PBE predicts that a (100) slab of tetragonal Al2Cd intermetallic in No. 139 (9.1 Å thick film) has an E_surf of 0.64 J m-2.

B3LYP gives hexagonal LiI a computed maximum gap around the Fermi energy of 5.850 eV and a computed HOMO-LUMO gap of 5.850 eV. As measured, LiI (P63mc) has an optical gap of 6.12 eV (film, exciton spectrum).